GeSnO3 (Pm-3m) / DFT-PBE / formation energy -0.92 eV per atom
CoAuAg2 (Pmm2), spins ferromagnetic / DFT-PBEsol / density of states within about 0.4 eV of the Fermi level 0.907 states/eV per atom / spin polarisation near the Fermi level -65.82 % / largest spin moment on one atom 1.752 μB
Pb2S2TeZn (I4mm, no. 107), lattice fixed to that of Pb2SnS2Te / DFT-PBE / density of states within about 0.2 eV of the Fermi level 0.220 states/eV per atom
In4Ga2P3As3 (Cm) / AM05 (remark: doubtful: the gap is so narrow that the bands may be inverted) / hole mass (harmonic mean over directions) 0.064 m_e
AlAs3Ga3Sb (Cm, no. 8) / MACE-MPA-0 (machine-learned potential) / lowest optical phonon at the zone centre (negative if imaginary) 53.66 cm⁻¹
PbFCl (P63/mmc), +0.5% uniaxial strain along [0001] / DFT-PBEsol / volume 20.5 Å³ per atom [observed: unstrained PbFCl (P4/nmm): volume = 20.40 Å³/atom (diffraction)]
rutile HfO2 / SCAN / computed band gap 4.42 eV [observed: HfO2 (phase not stated): band gap = 5.68 eV]
ordered In0.75Sc0.25N (R3m, no. 160) / CHGNet 0.3.0 (machine-learned potential) / volume 15.8 Å³ per atom
ordered In0.5Al0.5N (P3m1, no. 156) / optB88-vdW / volume 13.3 Å³ per atom
BaCeNaO6Sb (F-43m, no. 216), under uniaxial strain of -1.5% in the [111] direction / DFT-PBEsol (remark: doubtful: the cells may differ in a second way, such as a distortion that only some of them made, so their differences needn't come from the stated change) / mean distance to the nearest neighbour 2.183 Å / shortest distance from Ce to its first shell of neighbours 2.193 Å / longest distance from Ce to its first shell of neighbours 2.204 Å
MnFeSb (P4/nmm) / DFT (LDA) (remark: doubtful: it includes the strain energy of another functional's geometry) / formation energy 0.10 eV per atom
cubic Br3CsPb (Pm-3m, no. 221) / DFT-PBEsol (remark: doubtful) / energy relative to the Pnma structure 30.26 meV/atom